Computed values

| formula | symmetry | case | method | mean atomic volume [Å³ per atom] | experiment |
|---|---|---|---|---|---|
| LaSb<sub>2</sub>O<sub>4</sub>Cl | P4/mmm, tetragonal | - | WC | 16.2 | - |
| SrPbSn2O6 | P4/nbm | - | DFT-PBEsol | 13.4 | - |
| Ti<sub>2</sub>HfMoC<sub>4</sub> | C2/m, monoclinic | - | DFT-r2SCAN | 10.7 | - |
| spinel ZnGa<sub>2</sub>O<sub>4</sub> | Fd-3m, cubic | -0.8% uniaxial strain along [001] | GFN1-xTB (tight binding) | 11.7 | - |
| HfNbCS | P63mc | - | DFT-r2SCAN | 14.2 | - |
| Ru<sub>2</sub>CuAl | P4/mmm, tetragonal | - | DFT-r2SCAN | 12.9 | - |
| Ba<sub>4</sub>CuAgSi<sub>6</sub> | Fmm2, orthorhombic | - | DFT-PBEsol | 25.0 | - |
| La2Lu2SiGeO | I4mm | - | DFT-PBEsol | 22.4 | - |
| In<sub>2</sub>Ga<sub>3</sub>As<sub>2</sub>Bi<sub>3</sub> | Imm2, orthorhombic | -1.5% biaxial strain in the (001) plane | DFT-r2SCAN | 30.1 | - |
| Hf2PdN | Cmcm | +1% uniaxial strain along [100] | DFT-r2SCAN | 15.0 | - |
| HfNbTaTiC<sub>4</sub> | P-1, triclinic | -1.6% biaxial strain in the (100) plane | PET-MAD-S 1.6 (machine-learned potential) | 11.0 | - |
| NbWMoSe<sub>6</sub> | Cm, monoclinic | -3% biaxial strain in the (010) plane | rVV10 | 20.7 | - |
| Sr<sub>3</sub>TiGeO<sub>7</sub> | I4mm, tetragonal | - | rigid-ion Morse (force field) | 12.7 | - |
| CaSeF | C2/m, monoclinic | - | DFT-HSE06 | 21.9 | - |
| Co<sub>3</sub>Cu | P-6m2, hexagonal | -0.8% biaxial strain in the (0001) plane | PET-OMat-S (machine-learned potential) | 10.9 | - |
| AlGa<sub>3</sub>O<sub>6</sub> | R3, rhombohedral | +1% biaxial strain in the (0001) plane | DFT-PBEsol | 9.6 | - |
| γ-GaSe | - | - | rev-vdW-DF2 | 24.9 | GaSe (P63/mmc): volume = 24.24 Å³/atom (diffraction) |
| ZrSn<sub>3</sub>S<sub>7</sub>Te | P3m1, trigonal | +0.8% uniaxial strain along [1-100] | r²SCAN+rVV10 | 24.3 | - |
| C3H12InN | R3m | at 3 GPa | PBEsol+D3(BJ)+SOC | 8.0 | - |
| C<sub>2</sub>Si<sub>5</sub> | R3m, rhombohedral | - | DFT-PBEsol | 13.3 | - |
| Co5Cu | P2/m | +3% biaxial strain in the (010) plane | DFT-PBEsol | 11.0 | - |
| BaAu<sub>2</sub>P<sub>4</sub> | Fddd, orthorhombic | at 4 GPa | DFT-HSE06 | 21.3 | BaAu2P4 (Fddd) at ambient pressure: volume = 22.54 Å³/atom (293 K, diffraction) |
| TiSnZrS<sub>6</sub> | P-31c, trigonal | - | r²SCAN+rVV10 | 21.9 | - |
| Zn<sub>3</sub>Hg<sub>3</sub>S<sub>4</sub>Te<sub>2</sub> | P3m1, trigonal | - | MACE-MPA-0 (machine-learned potential) | 26.5 | - |